DFT results

- IrTe6Br3 in R-3c, ε = +1.5% along [0001], all other strain components zero: r2SCAN+rVV10 mean electron effective mass 0.36 electron masses
- GeSc4Se7 in P-3m1, +2.25% strain applied along the [11-20] axis: r2SCAN+rVV10 lattice constant a 3.888 Å, lattice constant c 21.93 Å, density 4.597 g/cm³, mean distance to the nearest neighbour 2.669 Å, shortest distance from Se to its first shell of neighbours 2.603 Å, longest distance from Se to its first shell of neighbours 2.891 Å
- Ta5Nb3 in P4/mmm, +0.75% biaxial strain in the (001) plane: SOGGA volume 17.6 Å³ per atom
- Cr2Fe in P-3m1: r2SCAN formation energy 0.33 eV per atom
- C12H14N4O2 in P21/c, at a pressure of 1.5 GPa: HSE06+D3 computed band gap 4.15 eV
- MgCdZn4Se6 in P3m1: PBEsol volume 24.0 Å³ per atom
- NaAuS in P63/mmc: LDA (remark: doubtful: the cell is unstable against strain in DFT) elastic constant C11 118.0 GPa, elastic constant C12 131.2 GPa, elastic constant C13 21.18 GPa, elastic constant C33 40.42 GPa, elastic constant C44 11.03 GPa
- Fe5Pb in P-3m1: SCAN density of states within about 0.2 eV of the Fermi level 0.537 states/eV per atom, spin polarisation near the Fermi level -33.80 %, largest spin moment on one atom 2.860 μB
- V2TiZr2N5 in R3m, +0.75% strain applied along the [0001] axis: PET-OMat-S (machine-learned potential) volume 10.4 Å³ per atom
- MoIr3Al2 in P4/mmm: PBEsol lowest optical phonon at the zone centre (negative if imaginary) 94.82 cm⁻¹
- calcium hydride fluoride (CaHF) in P4/nmm: DSH computed band gap 5.42 eV
- Nb4Mo8IrRh3 in Cm: BLYP density of states within about 0.4 eV of the Fermi level 1.132 states/eV per atom
- Sc5Mn4Pd in P4/mmm: PBEsol+DMFT largest lasting moment of a d shell in the paramagnet 3.274 μB, largest instantaneous moment of a d shell 3.465 μB
- C4H6N6O3 in C2/c, at 4 GPa: HSE06+D3 lattice constant a 12.24 Å, lattice constant b 8.845 Å, lattice constant c 6.412 Å, density 2.009 g/cm³, mean distance to the nearest neighbour 1.144 Å, shortest distance from C to its first shell of neighbours 1.288 Å [lab value: C4H6N6O3 (C2/c): a = 12.844, b = 8.919, c = 6.988 Å (100 K, X-ray diffraction, on the paper's own axes)]
- LiAg3 in Pm-3m: PBEsol mean Fermi velocity 9.793 10⁵ m/s, shear modulus (Hill average) 30.56 GPa, Young's modulus (Hill average) 81.99 GPa, elastic constant C11 108.3 GPa, elastic constant C12 75.07 GPa, elastic constant C44 45.89 GPa
- tungsten diarsenide (WAs2) in C2/m: r2SCAN density of states within about 0.2 eV of the Fermi level 0.407 states/eV per atom
- Sn2SiGe2 in R3m: revTPSS density of states within about 0.2 eV of the Fermi level 0.119 states/eV per atom
- silicon diselenide (SiSe2) in Ibam, ε = +1.5% along [100], all other strain components zero: SCAN0 computed band gap 3.86 eV [lab value: unstrained SiSe2 (phase not stated): band gap 2.4 eV]
- Ba2ZnWO6 in Fm-3m: r2SCAN+rVV10 formation energy -2.79 eV per atom
- Pt7Ag in Fm-3m: WC density of states within about 0.2 eV of the Fermi level 1.347 states/eV per atom
- NbMo2Se4Te2 in P-6m2: HSE06+D3(BJ) largest spin moment on one atom 0.325 μB
- Sn2Sb2O7 in C2/m: LDA volume 13.1 Å³ per atom
- Ag4Sn in R-3m: HSE06 volume 19.4 Å³ per atom
- ZrHf2S in Cmcm: PBEsol density of states within about 0.2 eV of the Fermi level 0.524 states/eV per atom, shear modulus (Hill average) 64.40 GPa, Young's modulus (Hill average) 167.0 GPa, Poisson's ratio (Hill average) 0.297, longitudinal speed of sound in a polycrystal 4.537 km/s, transverse speed of sound in a polycrystal 2.439 km/s